Simulation summary

| compound | space group | case | theory | remark | ω_max(Γ) [cm-1] | experiment |
|---|---|---|---|---|---|---|
| trigonal Nb-Ta compound NbTa₂ | P3̄m1, no. 164 | - | DFT (r2SCAN) | without LO-TO splitting | 166 | - |
| YAlN2 | P3m1 | at 1.5 GPa | DFT (PBEsol) | without LO-TO splitting | 714 | - |
| zinc blende InP | - | - | DFT (PBEsol) | without LO-TO splitting | 295 | highest zone-centre phonon 304 cm⁻¹ (at room temperature, by Raman scattering, on a single crystal) |
| cubic HfOS | P2₁3, no. 198 | - | PET-OMAD-S (machine-learned potential) | without LO-TO splitting | 595 | - |
| monoclinic YTaS₄ (yttrium tantalum sulfide) | P2/c, no. 13 | - | DFT (PBEsol) | without LO-TO splitting | 427 | - |
| orthorhombic Pt-Cu-Al compound PtCuAl | Imm2, no. 44 | - | PET-OMAD-S (machine-learned potential) | without LO-TO splitting | 281 | - |
| hexagonal LiAgGe (lithium silver germanide) | P6₃/mmc, no. 194 | - | DFT (PBEsol) | without LO-TO splitting | 360 | - |
| β-cristobalite SiO2 | I-42d | at 4 GPa | DFT (PBEsol) | without LO-TO splitting | 1059 | SiO2 (P42/mnm) at ambient pressure: highest zone-centre phonon 966.2 cm⁻¹ (Raman) |
| trigonal TiNbC (titanium niobium carbide) | P3m1, no. 156 | - | DFT (PBEsol) | without LO-TO splitting | 633 | - |
| rhombohedral LiScS₂ (lithium scandium sulfide) | R3̄m, no. 166 | - | DFT (PBEsol) | without LO-TO splitting | 366 | - |
| zinc blende ZnSe | - | +2% biaxial strain in the (111) plane | rSCAN | without LO-TO splitting | 203 | unstrained ZnSe (zinc blende, F-43m): highest zone-centre phonon 205 cm⁻¹ (powder, 300 K, Raman scattering) |
| tetragonal ordered Ti₀.₅Hf₀.₅C | I4₁/amd, no. 141 | - | DFT (r2SCAN) | without LO-TO splitting | 635 | - |